Calculated properties

According to GGA-PBEsol, B2 LuZn [Pm3̄m] has a density of 9.849 g/cm³, a mean distance to the nearest neighbour of 2.975 Å, a lattice constant a of 3.435 Å and a mean distance from the Lu site to its 8 nearest neighbours of 2.975 Å. When it is measured, a = 3.491 Å (diffraction).
At the r²SCAN level, cubic LiZrPtIn [F4̄3m] (ε_biax = +1% in the (001) plane) shows a density of 9.748 g/cm³, a mean distance to the nearest neighbour of 2.827 Å, a shortest distance from In to its first shell of neighbours of 2.827 Å, a longest distance from In to its first shell of neighbours of 2.827 Å and a strain normal to the (001) plane of -1.093 %.
According to r²SCAN+rVV10, monoclinic SnBr₂ [C2/m] has a density of 4.941 g/cm³, a mean distance to the nearest neighbour of 2.887 Å, a lattice constant a of 13.15 Å, a lattice constant b of 4.261 Å, a lattice constant c of 10.03 Å and a β of the conventional cell of 91.86 °. Experiment gives SnBr2 (Pnma) a density of 4.923 g/cm³.
At the GGA-PBEsol level, hexagonal ZrP₂ [P6/mmm] shows a density of 5.334 g/cm³, a mean distance to the nearest neighbour of 2.519 Å, a lattice constant a of 4.053 Å, a lattice constant c of 3.352 Å and a mean distance from the P site to its 3 nearest neighbours of 2.340 Å. In experiments on ZrP2 (Pnma), the density is 5.098 g/cm³ (X-ray).
According to GGA-PBEsol, double perovskite Ba₂HoSbO₆ (ε_biax = -4.5% in the (001) plane) (remark: not the ground state) has a density of 7.878 g/cm³, a mean distance to the nearest neighbour of 2.144 Å, a shortest distance from O to its first shell of neighbours of 1.918 Å, a longest distance from O to its first shell of neighbours of 2.270 Å and a strain normal to the (001) plane of 2.783 %.
At the r²SCAN level, trigonal CsScCdI₆ [P312] shows a density of 3.975 g/cm³, a mean distance to the nearest neighbour of 3.022 Å, a lattice constant a of 7.597 Å, a lattice constant c of 8.791 Å and a mean distance from the I site to its 2 nearest neighbours of 2.952 Å.
At the r²SCAN level, Al3N2P [P31m] shows a density of 2.922 g/cm³, a mean distance to the nearest neighbour of 1.969 Å, a lattice constant a of 5.822 Å, a lattice constant c of 5.418 Å and a mean distance from the Al site to its first shell of neighbours of 2.001 Å.
According to HSE, tetragonal KO [P4₂/mnm] has a density of 2.107 g/cm³, a mean distance to the nearest neighbour of 2.040 Å, a lattice constant c of 4.932 Å and a mean distance from the K site to its 4 nearest neighbours of 2.615 Å. As measured, KO (Cmce) has a density of 2.4 g/cm³.
At the r²SCAN level, triclinic AgAlSnTe₃S [P1] shows a density of 5.023 g/cm³, a mean distance to the nearest neighbour of 2.499 Å, a lattice constant a of 6.156 Å, a lattice constant b of 6.289 Å, a lattice constant c of 7.104 Å and a mean distance from Te to its 3 nearest neighbours of 2.740 Å.
According to r²SCAN, tetragonal Au₄Sn [I4/m] has a density of 16.18 g/cm³, a mean distance to the nearest neighbour of 2.942 Å, a lattice constant a of 6.672 Å, a lattice constant c of 4.181 Å and a mean distance from Au to its 12 nearest neighbours of 2.974 Å.
At the HSE level, orthorhombic ordered In₀.₆Al₀.₄P₀.₆Sb₀.₄ [Imm2] shows a density of 4.581 g/cm³, a mean distance to the nearest neighbour of 2.504 Å, a lattice constant a of 4.203 Å, a lattice constant b of 21.33 Å, a lattice constant c of 5.942 Å and a mean distance from In to its 4 nearest neighbours of 2.672 Å.
According to r²SCAN, triclinic ZnGa₂Se₂Te₂ [P1] has a density of 5.333 g/cm³, a mean distance to the nearest neighbour of 2.497 Å, a lattice constant a of 5.761 Å, a lattice constant b of 5.834 Å, a lattice constant c of 6.967 Å and a mean distance from Se to its 3 nearest neighbours of 2.454 Å.
At the GGA-PBEsol level, hexagonal Lu₄SnC₂Bi [P6̄m2] shows a density of 10.84 g/cm³, a mean distance to the nearest neighbour of 2.593 Å, a lattice constant a of 3.504 Å, a lattice constant c of 15.15 Å and a mean distance from the Bi site to its 12 nearest neighbours of 3.377 Å.
At the rev-vdW-DF2 level, monoclinic AlNH₂ [Cm] shows a density of 1.788 g/cm³, a mean distance to the nearest neighbour of 1.327 Å, a lattice constant a of 5.457 Å, a lattice constant b of 3.150 Å, a lattice constant c of 4.997 Å and a β of the conventional cell of 111.6 °.
According to GGA-PBEsol, rhombohedral ordered CdS₀.₆Se₀.₄ [R3̄m] has a density of 6.554 g/cm³, a mean distance to the nearest neighbour of 2.734 Å, a lattice constant a of 3.876 Å, a lattice constant c of 47.67 Å and a mean distance from the Cd site to its 6 nearest neighbours of 2.745 Å.